Computed values

Compound, Symmetry, Case, lab value, Method, Remark, Result
aluminium nitride (AlN), -, -3% isotropic strain within the (11-20) plane, unstrained AlN (P63mc): volume 10.43 Å³/atom (diffraction), MEAM (force field), -, mean atomic volume 10.3 Å^3/atom
LaSi₂NbO₈, I-4m2, -, -, PBE, doubtful, orientationally averaged effective hole mass (harmonic average) 1.394 m_e
ordered Ga₀.₂₅Al₀.₇₅N, P3m1, -0.8% strain applied along the [0001] axis, "Ga0.25Al0.75N (alloy, P63mc): band gap 5.2 eV (film, doped, 295 K, photoluminescence)", r2SCAN, -, calculated lowest direct bandgap 3.980 eV
La2YAl3O9, Cmmm, -, -, PBEsol, -, calculated electronic band gap 3.19 eV
AlB₇N₈, Imm2, -, -, GFN1-xTB (tight binding), doubtful: it relaxed to a cell whose proportions differ from the given one's by over 8%, mean atomic volume 10.8 Å^3/atom
rock-salt scandium monosulphide, -, -, -, PW91, -, density of states N(E) averaged over approximately EF ± 0.2 eV 0.537 states/eV per atom; avg. Fermi velocity vF 7.195 10⁵ m/s
ordered Na₀.₅Li₀.₅O₄Cl, Amm2, -1.2% isotropic strain within the (100) plane, -, HSE03, -, calculated lowest direct bandgap 7.459 eV
LiFe2ZnAs2, Pmma, +2% biaxial strain in the (001) plane, -, PBEsol, -, density of states N(E) averaged over approximately EF ± 0.4 eV 0.551 states/eV per atom; elastic strain energy 5.797 meV/atom; ⟨σ∥⟩ (tension positive) 3.655 GPa
WVP₂Cl₂, P-6m2, -, -, LDA, doubtful: it includes the strain energy of another functional's geometry, enthalpy of formation -0.19 eV per atom
SrNi₉P₅, P6₃/mmc, -, -, PBE, -, highest spin moment of any atom 0.000 μ_B
ScInN2, P3m1, -, -, PBE, without LO-TO splitting, highest-frequency Γ mode without LO–TO splitting 549 cm⁻¹
MoSiC₂, P3m1, +1.5% isotropic strain within the (0001) plane, -, PET-OMat-S (machine-learned potential), -, elastic strain energy 5.506 meV/atom; ⟨σ∥⟩ (tension positive) 4.829 GPa
NaCrWS₄, P2/m, -, -, PBEsol, -, mean atomic volume 19.2 Å^3/atom
moly disulfide (MoS₂), -, two-dimensional structure, -, HSE06@PBE, -, calculated electronic band gap 2.16 eV
GaNbGe₂, P6₃mc, lattice fixed to that of GaVGe₂, -, PBE, -, nearest-neighbor distance averaged over all atoms 2.570 angstrom; average distance from the Nb site to its 7 nearest neighbors 2.687 angstrom
Ge₃Ga₂Te₆, R3m, +1% isotropic strain within the (0001) plane, -, rev-vdW-DF2, -, density of states N(E) averaged over approximately EF ± 0.4 eV 0.331 states/eV per atom; elastic strain energy 1.349 meV/atom; ⟨σ∥⟩ (tension positive) 0.815 GPa